K2NiF4-type Cs2CdCl4 (I4/mmm); r²SCAN+rVV10; E_form -2.01 eV/atom; vs measured: formation enthalpy -1326 kJ/mol (powder, 298.1 K, solution calorimetry)